{"formula": "zinc-blende CdTe", "case": "-2.4% biaxial strain in the (001) plane", "xc": "PBEsol", "average electron effective mass [m₀]": 0.06, "measured": "unstrained CdTe (F-43m): electron mass 0.1 m_e (298 K)"}
{"formula": "α-Sn", "sg": "Fd-3m", "case": "-1.5% biaxial strain in the (001) plane", "xc": "GFN1-xTB (tight binding)", "ΔE vs. the undeformed cell [meV/atom]": 2.732, "⟨σ∥⟩ (tension positive) [GPa]": -0.871}
{"formula": "NaCl-type LaSe", "xc": "r2SCAN", "Debye temperature derived from elastic moduli [K]": 252.6, "measured": "Debye temperature 231 K (calorimetric, low-temperature specific heat)"}
{"formula": "SrGaGeH", "sg": "P3m1", "case": "+2% biaxial strain in the (0001) plane", "xc": "vdW-DF-C09", "ΔE vs. the undeformed cell [meV/atom]": 6.825, "⟨σ∥⟩ (tension positive) [GPa]": 2.802}
{"formula": "NaInO2", "sg": "R-3m, rhombohedral", "case": "-2.25% uniaxial strain along [0001]", "xc": "SevenNet-0 (machine-learned potential)", "ΔE vs. the undeformed cell [meV/atom]": 2.665, "axial stress under uniaxial loading (tensile positive) [GPa]": -2.918}
{"formula": "Ti2AlC MAX phase", "case": "-1.5% biaxial strain in the (0001) plane", "xc": "SevenNet-l3i5 (machine-learned potential)", "volume per atom [Å³ per atom]": 13.7}
{"formula": "In2GaP2As", "sg": "I-4m2, tetragonal", "xc": "PBEsol", "Debye temperature derived from elastic moduli [K]": 300.9}
{"formula": "InI", "sg": "Cmcm, orthorhombic", "case": "at 2 GPa", "xc": "GLLB-SC", "direction-averaged hole mass mh (harmonic mean) [m₀]": 0.148}
{"formula": "LiAg3Br4", "sg": "Pm-3m, cubic", "xc": "PBE", "direction-averaged hole mass mh (harmonic mean) [m₀]": 0.574}
{"formula": "SrPd2Ge2", "sg": "I4/mmm, tetragonal", "xc": "SCAN", "DOS near EF (about ±0.2 eV) [states/eV per atom]": 0.507}
{"formula": "WMoCSi", "sg": "P3m1, trigonal", "xc": "LDA", "computed band gap [eV]": 0.00}
{"formula": "TiSiC2", "sg": "P3m1, trigonal", "xc": "PBEsol", "formation enthalpy [eV/atom]": -0.11}
{"formula": "ordered Ga0.5Al0.5N", "sg": "P4/mmm, tetragonal", "case": "+2.4% biaxial strain in the (001) plane", "xc": "PET-OMat-S (machine-learned potential)", "ΔE vs. the undeformed cell [meV/atom]": 10.64, "⟨σ∥⟩ (tension positive) [GPa]": 7.431}
{"formula": "periclase (MgO)", "case": "+4.5% shear strain between [110] and [001]", "xc": "PBE+D4", "ΔE vs. the undeformed cell [meV/atom]": 9.167, "σ_shear [GPa]": 6.763}
{"formula": "B3 AlAs", "case": "+3% uniaxial strain along [001]", "xc": "PBEsol", "frequency of the lowest Γ-point optical mode (negative values denote imaginary frequencies) [cm^-1]": 348.1}
{"formula": "antifluorite Na2Te", "xc": "PBEsol", "elastic constant C44 [GPa]": 11.86, "polycrystalline Poisson's ratio ν (Hill average)": 0.263, "isotropic aggregate VP [km/s]": 3.415, "polycrystalline transverse sound velocity [km/s]": 1.936, "Debye temperature derived from elastic moduli [K]": 202.3}